Calculated properties

## PtAg₉ [No. 123]
DFT (PBEsol) results
remark: without LO-TO splitting
highest zone-center phonon frequency: 184 cm⁻¹

## Al₃InP₂Sb₂ [No. 8], under +2.25% shear between [010] and [001]
HSE06 hybrid DFT results
remark: without LO-TO splitting
highest zone-center phonon frequency: 395 cm⁻¹

## Ga₇P₂As₃Sb₂ [No. 160]
PET-MAD-S 1.6 (machine-learned potential) results
remark: without LO-TO splitting
highest zone-center phonon frequency: 362 cm⁻¹

## Ca₃P₂O₈ [No. 12]
r2SCAN+D3(BJ)-ATM results
remark: without LO-TO splitting
highest zone-center phonon frequency: 1102 cm⁻¹
measured: Ca3P2O8 (R-3m): highest zone-centre phonon 1095 cm⁻¹ (powder, Raman)